formula, space group, system, theory, remark, result, experiment
Mg2HgS3, Cc, -, PBEsol+D3, doubtful, orientationally averaged effective hole mass (harmonic average) 0.549 m₀, -
PtZn2Ga, P63/mmc, -, DFT-HSE06, -, E_form -0.55 eV/atom, -
AgSnGaF6, P312, under biaxial strain of -1% in the (11-20) plane, DFT-r2SCAN, -, lowest zone-centre optic mode frequency (negative when imaginary) -54.95 cm^-1; average electronic part of the relative permittivity 2.908; isotropically averaged refractive index n(λ → ∞) 1.705, -
Sn2TiTe6, C2/m, -, rev-vdW-DF2, without LO-TO splitting, highest optical phonon frequency at Γ 214 cm^-1, -
In4AlP5, Imm2, -, DFT-r2SCAN, -, calculated energy gap 1.44 eV, "Al0.2In0.8P (P63mc): band gap 1.8 eV (nanostructure, 300 K, broad cathodoluminescence peak assigned to the shell)"
CaBi2S4, Cmcm, -, DFT-HSE06, -, calculated minimum direct band gap 1.716 eV, -
Ti3MoAl2, P4/mmm, -, DFT-r2SCAN, -, "near-Fermi-level density of states (DOS, window half-width ≈ 0.2 eV) 0.600 states/eV per atom; unscreened plasma energy averaged over polarisation directions 2.577 eV; unscreened plasma energy in the basal plane 2.854 eV; intraband plasma frequency ωp (E ∥ c) 1.904 eV; directionally averaged resistivity–mean free path product 21.17 10⁻¹⁶ Ω m²; ρ0λ within the basal plane 17.72 10⁻¹⁶ Ω m²", -
MgIn2HfO6, R3, -, DFT-PBEsol, -, G_VRH 68.73 GPa; VRH Young's modulus 180.3 GPa; C11 277.7 GPa; C12 136.3 GPa; C13 101.2 GPa; C33 220.6 GPa, -